First-principles data

Compound	Space group	System	experiment	Functional	Remark	Result
rhombohedral ScKSTe	R3m	uniaxial strain ∥ [11-20]: -0.75%	-	PBE	-	energy relative to the unstrained structure 0.329 meV per atom; applied uniaxial stress (σ > 0 for tension) -0.469 GPa
tetragonal TiZrBa2O6	P4/mmm	ε_biax = +1% in the (100) plane	-	PBEsol	-	theoretical lowest direct bandgap 1.957 eV
monoclinic SiSI2	C2/m	uniaxial strain ∥ [010]: -3%	-	rVV10	-	near-Fermi-level density of states (DOS, window half-width ≈ 0.2 eV) 0.368 states/eV per atom; energy relative to the unstrained structure 5.441 meV per atom; applied uniaxial stress (σ > 0 for tension) -1.849 GPa
gamma-magnesium orthogermanate	-	ε_biax = +1% in the (110) plane	unstrained Mg2GeO4 (spinel, Fd-3m): refractive index 1.768 (at 589 nm)	PBEsol	-	lowest Γ-point phonon frequency excluding acoustic modes (imaginary reported as negative) 197.5 cm-1; mean electronic dielectric constant ε_∞ 3.401; mean long-wavelength refractive index 1.844
orthorhombic NiHfSi2	Pmn21	ε_biax = +2.25% in the (001) plane	-	PBEsol	-	average volume per atom 14.2 Å3/atom
Y2InN3	I4/mmm	-	-	PET-OMAD-S (machine-learned potential)	without LO-TO splitting	ω_max(Γ) 556 cm-1
monoclinic YLaK2Te4	C2/m	-	-	MACE-MPA-0+D3(BJ) (machine-learned potential)	-	ΔH_f -1.45 eV/atom
trigonal Ag2LiH6	P321	-	-	PBEsol	-	unit-cell edge length a 4.624 Å; c-axis lattice parameter 4.321 Å; mass density 4.747 g/cm³; avg. NN distance r_NN 1.823 Å
GaInO3	R3c	-	GaInO3 (P63/mmc): volume 11.42 Å³/atom (diffraction)	PBE	-	average volume per atom 11.5 Å3/atom
delta′-Al3Li	-	shear strain of +2.25% between the [001] and [110] directions	-	PBE	-	lowest Γ-point phonon frequency excluding acoustic modes (imaginary reported as negative) 204.9 cm-1
Pd2GeSi	P21	+0.8% biaxial strain in the (001) plane	-	PET-OMAD-S (machine-learned potential)	-	energy relative to the unstrained structure 0.754 meV per atom; average of the two in-plane principal stresses (tension taken as positive) 1.099 GPa
tetragonal GaIn2BAs4	I-4	ε_biax = +1% in the (100) plane	-	PBEsol	-	average volume per atom 22.6 Å3/atom
monoclinic Al5NiTi2	P2	at 16 GPa	-	LDA	-	average volume per atom 13.1 Å3/atom
tetragonal Al2NiRu	P4/mmm	ε_biax = -0.8% in the (001) plane	-	PBE	-	lowest Γ-point phonon frequency excluding acoustic modes (imaginary reported as negative) 162.4 cm-1
rhombohedral AlCu2Ag2	R3m	ε_biax = +1.6% in the (0001) plane	-	PBEsol	-	out-of-plane strain ε_⊥ for the (0001) orientation -1.282 %
GaAl2Sb3	Imm2	-	-	LDA	-	lowest Γ-point phonon frequency excluding acoustic modes (imaginary reported as negative) 59.48 cm-1
Na2O	Pn-3m	-	Na2O (Fm-3m): volume 14.25 Å³/atom (diffraction)	PBEsol	-	average volume per atom 20.9 Å3/atom
HfZrGe2O8	P2	-	-	MACE-MPA-0 (machine-learned potential)	-	average volume per atom 12.6 Å3/atom
BiAlO3	P63/mmc	on the lattice of LuAlO3	-	r²SCAN	-	m_e* 0.28 m₀
tetragonal Ti2ZrPb3O9	P4mm	+1% [001] uniaxial strain, lateral dimensions fixed	-	LDA	-	avg. NN distance r_NN 2.035 Å; min. O–1NN distance 1.768 Å; longest O bond length in the first coordination shell 2.211 Å
cubic InNdBa2	Fm-3m	-	-	MACE-MPA-0 (machine-learned potential)	without LO-TO splitting	ω_max(Γ) 69 cm-1
CsCuCl3	Pm-3m	-	CsCuCl3 (hexagonal perovskite, high-temperature phase, P63/mmc): transverse speed of sound 440 m/s (434 K, soft c44 mode, long-wavelength limit, just above Jahn-Teller transition, approximate, inelastic neutron scattering)	SCAN	-	Poisson's ratio (Hill) 0.265; polycrystalline longitudinal sound velocity 4.201 km/s; shear sound speed (polycrystalline) 2.375 km/s; Debye temperature from elastic wave velocities 273.5 K
pyrochlore Mn2Y2O7	-	ε_biax = +0.75% in the (001) plane	unstrained Mn2Y2O7 (Fd-3m): saturation moment per atom 0.4818 μB (powder, 5 K, magnetization versus field)	SCAN	-	net spin moment 0.55 μB/atom
wurtzite CdSe	P63mc	-	hole mass 0.6 m_e	PBE	-	harmonic mean of the directional hole effective masses 0.171 m₀
GeTiO3	Pm-3m	-	-	r²SCAN	doubtful	harmonic mean of the directional hole effective masses 1.448 m₀
tetragonal Li6O2ClBr	P4/mmm	-	-	MACE-MPA-0 (machine-learned potential)	without LO-TO splitting	ω_max(Γ) 533 cm-1
SnO2	P63/mmc	-	SnO2 (phase not stated): density 6950 kg/m³ (tetragonal)	PBEsol	-	mass density 2.878 g/cm³; avg. NN distance r_NN 1.918 Å; unit-cell edge length a 6.266 Å; c-axis lattice parameter 10.23 Å; mean distance d_avg of the 4 nearest atoms from the Sn site 1.918 Å
rock salt hafnium monocarbide	-	-	shear modulus 179 GPa (rock salt), Young's modulus 414 GPa, C11 500 GPa, C12 114 GPa (B1 NaCl, 298 K), C44 180 GPa (B1 NaCl, 298 K)	PBEsol	-	near-Fermi-level density of states (DOS, window half-width ≈ 0.2 eV) 0.144 states/eV per atom; isotropic shear modulus μ (Hill approximation) 193.8 GPa; modulus of elasticity (Hill average) 464.2 GPa; C11 555.1 GPa; C12 105.8 GPa; C44 175.6 GPa
cubic MnZrSr2O6	Fm-3m	-	-	PBE+U	-	theoretical k-mesh bandgap (can be wider than the actual bandgap, values under 0.1 eV given as 0) 2.01 eV
orthorhombic MoWSi4	Cmmm	ε_biax = +3% in the (100) plane	-	PBEsol	-	lowest Γ-point phonon frequency excluding acoustic modes (imaginary reported as negative) 159.5 cm-1
monoclinic MoNbW2Ge2Si6	Pm	ε_biax = +2% in the (001) plane	-	PET-MAD-S 1.6 (machine-learned potential)	-	energy relative to the unstrained structure 12.84 meV per atom; average of the two in-plane principal stresses (tension taken as positive) 7.202 GPa
CaHgZnO3	Cm	at 8 GPa	-	RPBE	-	theoretical electronic band gap 0.00 eV